First-principles data

When ZnHg2CdTe4 in I-4 is calculated with PBEsol, the lattice constant a is 6.395 Å and the lattice constant c is 12.76 Å. When CoRuSi2 in P21 is calculated with PBEsol, the lattice constant a is 4.561 Å, the lattice constant b is 4.561 Å, the lattice constant c is 4.567 Å, the density is 7.559 g/cm³, the mean distance to the nearest neighbour is 2.324 Å and the β of the conventional cell is 90.21 °. We ran PBE+D3(BJ) on InSb3Te6 in Cm and found that its lattice constant a is 19.97 Å, its lattice constant b is 4.280 Å, its lattice constant c is 7.348 Å, its density is 6.646 g/cm³, its mean distance to the nearest neighbour is 2.999 Å and its β of the conventional cell is 97.65 °. We ran PBE on Ga3In3P5As in P1 and found that its lattice constant a is 4.068 Å, its lattice constant b is 7.062 Å, its lattice constant c is 10.80 Å, its density is 4.522 g/cm³, its mean distance to the nearest neighbour is 2.445 Å and its mean distance from Ga to its 4 nearest neighbours is 2.424 Å. When the point defect Hg_Ga in AlGaIn2O6 in R3 (1 in every 4 substituted) is calculated with PBEsol, the lattice constant a is 5.265 Å, the lattice constant c is 13.80 Å, the mean distance from the doped site to its 6 nearest neighbours is 2.262 Å and the change in volume per atom is 3.722 %. When the point defect As_S (next to 3 Sn) in Sn3ZrS8 in R-3m (1 in every 16 substituted) is calculated with PBEsol, the lattice constant a is 7.289 Å, the lattice constant c is 18.08 Å, the mean distance from the doped site to its 3 nearest neighbours is 2.706 Å and the change in volume per atom is 0.289 %. In the lab, LaN (Fm-3m) shows a = 5.293 Å (rocksalt (NaCl)) and a density of 6.813 g/cm³ (X-ray). We ran r²SCAN on rock-salt LaN and found that its lattice constant a is 5.300 Å, its density is 6.822 g/cm³, its mean distance to the nearest neighbour is 2.650 Å and its mean distance from La to its 6 nearest neighbours is 2.650 Å. When Lu substituting for Ca in CaF2 in I4/mmm (under +1% of biaxial strain in the (001) plane, 1 in 8) is calculated with PBE, the lattice constant a is 3.939 Å. When substitutional vanadium on the phosphorus site in high-temperature tetragonal NbPO5 (1 in every 4 substituted) is calculated with PBE, the lattice constant a is 6.561 Å, the lattice constant c is 4.196 Å, the mean distance from the doped site to its 4 nearest neighbours is 1.705 Å and the change in volume per atom is 2.590 %. We ran PBEsol on Al2PSb in P3m1 and found that its lattice constant a is 4.095 Å, its lattice constant c is 6.772 Å, its density is 3.490 g/cm³, its mean distance to the nearest neighbour is 2.452 Å and its shortest distance between two atoms is 2.379 Å. We ran PBE+D3(BJ) on TiSn2NbS8 in P3m1 and found that its lattice constant a is 3.513 Å and its lattice constant c is 22.91 Å. We ran r²SCAN on NbRuO4 in Cmmm and found that its lattice constant a is 6.507 Å, its lattice constant b is 6.606 Å and its lattice constant c is 3.126 Å. When Ta substituting for Ti in rock-salt TiC in Fm-3m (1 in 16) is calculated with r²SCAN, the lattice constant a is 4.343 Å, the mean distance from the doped site to its 6 nearest neighbours is 2.183 Å and the change in volume per atom is 0.684 %. We ran PBEsol on the point defect P_S in a sheet of TaSSe (1 in every 12 substituted) and found that its lattice constant a is 3.393 Å, its lattice constant b is 5.862 Å, its height between the outermost atoms is 3.357 Å, its mean distance from the doped site to its 3 nearest neighbours is 2.443 Å and its change in area per atom is 0.230 %. When the point defect Ta_Hf (site 1 of 2) in W3Hf3C5 in Cm (16.7% Ta doping) is calculated with r²SCAN, the lattice constant a is 5.465 Å, the lattice constant b is 9.442 Å, the lattice constant c is 5.468 Å, the mean distance from the doped site to its 5 nearest neighbours is 2.199 Å and the change in volume per atom is -1.009 %. When InAlS3 in R-3 is calculated with PBE, the lattice constant a is 6.342 Å and the lattice constant c is 17.29 Å. When the point defect Fe_Co in Al4Cu2CoIr in Cmm2 (1 in every 4 substituted) is calculated with PBE, the lattice constant a is 5.070 Å, the lattice constant b is 8.049 Å, the lattice constant c is 5.146 Å, the mean distance from the doped site to its 14 nearest neighbours is 2.732 Å and the change in volume per atom is 0.026 %. When InAlAsSb in R3m is calculated with PBE, the lattice constant a is 3.934 Å, the lattice constant c is 21.38 Å, the density is 5.883 g/cm³, the mean distance to the nearest neighbour is 2.768 Å and the shortest distance between two atoms is 2.602 Å. When In3ScC3 in P-6m2 is calculated with r²SCAN, the lattice constant a is 3.804 Å, the lattice constant c is 9.988 Å, the density is 5.646 g/cm³, the mean distance to the nearest neighbour is 2.167 Å and the shortest distance between two atoms is 2.105 Å. When Pb substituting for Ga in a sheet of InGaTe2 (1 in 9) is calculated with PBE, the lattice constant a is 4.293 Å, the height between the outermost atoms is 5.571 Å, the mean distance from the doped site to its 4 nearest neighbours is 3.042 Å and the change in area per atom is 1.740 %. We ran PBE on Ni2P in P31m and found that its lattice constant a is 5.881 Å and its lattice constant c is 3.364 Å. We ran PBE on Pb4AuRh in I422 and found that its lattice constant a is 7.112 Å, its lattice constant c is 5.874 Å, its density is 12.62 g/cm³, its mean distance to the nearest neighbour is 3.011 Å and its shortest distance between two atoms is 2.937 Å. When the point defect Zr_Ta (site 1 of 3) in Ta3TiC3 in R3m (1 in every 12 substituted) is calculated with LDA, the lattice constant a is 3.088 Å, the lattice constant c is 29.81 Å, the mean distance from the doped site to its 6 nearest neighbours is 2.269 Å and the change in volume per atom is 1.090 %. We ran PBEsol on a two-dimensional structure of PtHfSe3Te and found that its lattice constant a is 3.724 Å, its lattice constant b is 12.25 Å and its height between the outermost atoms is 3.738 Å.